First-principles data

PBEsol run on GeSi5N8 (space group R-3m), -0.75% biaxial strain in the (0001) plane (remark: without LO-TO splitting) finished: highest phonon wavenumber at q = 0 (without LO–TO splitting) = 947 cm-1
PBE run on MnPt3O8 (space group C2/m) finished: shortest center-to-vertex distance in the Pt coordination polyhedron = 2.007 Å, maximum distance from Pt to its first-shell neighbors = 2.038 Å
PBE+D3(BJ) run on WSSe (space group P-3m1) finished: lattice constant a = 3.214 Å, lattice parameter c = 24.90 Å, density = 8.792 g/cm³, mean nearest-neighbour (NN) spacing = 2.452 Å, shortest center-to-vertex distance in the Se coordination polyhedron = 2.529 Å, maximum distance from Se to its first-shell neighbors = 2.529 Å
PET-OMat-S (machine-learned potential) run on Ni2CuSn (space group P-6m2) finished: single-crystal elastic constant C11 = 122.9 GPa, single-crystal elastic constant C12 = 125.6 GPa, single-crystal elastic constant C13 = 100.4 GPa, single-crystal elastic constant C33 = 185.7 GPa, single-crystal elastic constant C44 = 53.21 GPa
PBEsol run on AuCu3-type YSn3 (space group Pm-3m) finished: mean atomic volume = 25 Å3/atom
GW (G0W0 from LDA) run on ordered HfS0.5Se1.5 (space group P3m1), [11-20] axis strained uniaxially by +2.4% finished: calculated Eg (direct) = 1.647 eV; vs experimental value: unstrained HfS0.5Se1.5 (alloy, P-3m1): band gap 1.35 eV (300 K, optical absorption edge)
PBEsol run on GeP (germanium phosphide), 2D form, in-plane εxx = εyy = -2.4% finished: E_vac − E_VBM = 5.5 eV
LDA run on 4H-ZnS (space group P63mc) finished: harmonic mean of the directional hole effective masses = 0.399 m_0; vs experimental value: ZnS (phase not stated): hole mass 0.59 m_e
PBE run on Cd2ZnF6 (space group Immm) finished: calculated Eg (direct) = 3.304 eV
r²SCAN run on GaTe (gallium telluride), 2D form, with the lattice vectors of GaSe finished: CBM effective mass = 0.28 m_0
SevenNet-0 (machine-learned potential) run on YGaAl4N6 (space group P3m1) finished: mean atomic volume = 12 Å3/atom
PBEsol run on B4 magnesium oxide, [1-100] axis strained uniaxially by -1.6% finished: calculated E_gap = 3.4 eV; vs experimental value: unstrained MgO (NaCl type, Fm-3m): band gap 8.0 eV